Simulation summary

When wurtzite MgSe (+3% biaxial strain in the (11-20) plane) is calculated with MACE-MPA-0 (machine-learned potential), the volume is 28.0 Å³ per atom. When InBN2 [P-4m2, #115] (+1.5% uniaxial strain along [110]) is calculated with HSE06@PBE, the calculated band gap is 1.75 eV. We ran PBE on IrCo [R-3m, #166] (-1.2% uniaxial strain along [0001]) and found that its density of states within about 0.4 eV of the Fermi level is 1.260 states/eV per atom and its largest spin moment on one atom is 1.459 μB. When SnSi5C6 [P3m1, #156] (-1% uniaxial strain along [1-100]) is calculated with GFN1-xTB (tight binding) (remark: doubtful), the mean electron mass is 0.72 electron masses. When GeSi6C7 [R3m, #160] is calculated with MACE-MPA-0 (machine-learned potential), the volume is 10.8 Å³ per atom. We ran SevenNet-l3i5 (machine-learned potential) on ordered Zr0.25Ti0.75Si [Pmmm, #47] (-1% uniaxial strain along [100]) and found that its volume is 15.6 Å³ per atom. We ran PBEsol on ordered Cd0.5Zn0.5F2 [Cmmm, #65] (-3% uniaxial strain along [100], other dimensions held) and found that its static permittivity is 9.4. When AgCu7O4 [C2/m, #12] (+1.5% biaxial strain in the (001) plane) is calculated with PBE (remark: doubtful), the hole mass (harmonic mean over directions) is 2.062 m_e. When La5NiPb3 [P6_3/mcm, #193] is calculated with PBE, the largest spin moment on one atom is 0.000 μB. When TiNbRuAl [F-43m, #216] (at 7.5 GPa) is calculated with PBEsol, the volume is 14.9 Å³ per atom. When CdHgZnTe3 [Imm2] is calculated with LDA (remark: without LO-TO splitting), the top optical phonon is 178 cm⁻¹. We ran PBEsol on Ag3Sb [Pmm2] (+1% uniaxial strain along [001]) and found that its volume is 18.9 Å³ per atom. When unstrained Ag3Sb (Pmm2) is measured, the volume is 18.69 Å³/atom (diffraction). When TiCo2Be [Fm-3m, #225] is calculated with PBE, the mean Fermi velocity is 3.157 10⁵ m/s, the shear modulus (Hill average) is 105.1 GPa, the Young's modulus (Hill average) is 266.6 GPa, the elastic constant C11 is 324.1 GPa, the elastic constant C12 is 126.2 GPa and the elastic constant C44 is 109.3 GPa. We ran PBE0@PBE on ordered MoSe0.5Te1.5 [P-6m2, #187] (+0.5% biaxial strain in the (0001) plane) and found that its calculated band gap is 1.38 eV. When MnMoO4 [Cmmm, #65] (+1% biaxial strain in the (010) plane) is calculated with PET-OMat-S (machine-learned potential) (remark: doubtful: it relaxed to a cell whose proportions differ from the given one's by over 8%), the volume is 11.0 Å³ per atom. In the lab, unstrained MnMoO4 (C2/m) shows a volume of 14.23 Å³/atom (diffraction). We ran PBE+U on Ba3GdRhO6 [R-3c] and found that its volume is 16.6 Å³ per atom. We ran r²SCAN+rVV10 on Ti2CS2 [I4/mmm, #139] (+1.12% shear strain between [110] and [001]) and found that its mean distance to the nearest neighbour is 2.230 Å, its shortest distance from S to its first shell of neighbours is 2.538 Å and its longest distance from S to its first shell of neighbours is 2.541 Å. When rutile GeO2 [P4_2/mnm, #136] (at 4.5 GPa) is calculated with RPBE+U, the volume is 9.7 Å³ per atom. Experimentally, GeO2 (P42/mnm) at ambient pressure has a volume of 9.20 Å³/atom (diffraction). When Ge2Al2Se5 [P-3m1] is calculated with r2SCAN, the density of states within about 0.2 eV of the Fermi level is 0.021 states/eV per atom. We ran PBE on TaNbW2O8 [Pm] and found that its calculated band gap is 0.00 eV. We ran PBEsol on Al7As3Sb4 [Cm, #8] and found that its calculated smallest direct gap is 0.997 eV. We ran SevenNet-l3i5+D3(BJ) (machine-learned potential) on Sc4InN5 [C2/m] and found that its shear modulus (Hill average) is 124.1 GPa, its Young's modulus (Hill average) is 309.2 GPa, its Poisson's ratio (Hill average) is 0.246, its longitudinal speed of sound in a polycrystal is 8.369 km/s, its transverse speed of sound in a polycrystal is 4.859 km/s and its elastic Debye temperature is 710.7 K. When In3PSb2 [I4/mmm, #139] (at 1 GPa) is calculated with PBE, the density of states within about 0.2 eV of the Fermi level is 0.595 states/eV per atom. We ran PBE on ordered Sn0.25Si0.75 [P-4m2, #115] (+2% biaxial strain in the (110) plane, other dimensions held) (remark: without LO-TO splitting) and found that its top optical phonon is 424 cm⁻¹.